First-principles data

NbVO5 [Ama2] | DFT-HSE06 | computed minimum direct band gap 3.491 eV
luzonite-type In0.25Ga0.75N | DFT-r2SCAN | average κ_L at room temperature 90.32 W m-1 K-1 | average lattice thermal conductivity of the isotopically pure crystal at room temperature 102.0 W m-1 K-1 [lab value: In0.25Ga0.75N (alloy, P63mc): thermal conductivity 2.8 W/(m K) (film, 608 nm, 295 K, time-domain thermoreflectance)]
Zr2N [I4_1/amd], +4.5% biaxial (001) strain at constant perpendicular cell length | DFT-PBEsol | lowest zone-center optical phonon frequency (negative if imaginary) 151.2 cm-1
AgCuTl2S4 [I-42m] | SG4 | lowest zone-center optical phonon frequency (negative if imaginary) 39.50 cm-1
SnGe3Se2Te2 [Cm] | DFT-r2SCAN (remark: without LO-TO splitting) | ω_max(Γ) 189 cm-1
V3Se2 [I4/mmm], fixed Nb3Se2 cell | DFT-HSE06 | electronic DOS in a window of about ±0.2 eV centered on the Fermi energy 0.604 states/eV per atom
Hg3PbS4 [P-43m] | TPSS | cell volume per atom 29.3 Å³/atom
Ac4N2Se3 [C2/m], fixed Ac4N2S3 cell | TASK | computed electronic band gap 2.10 eV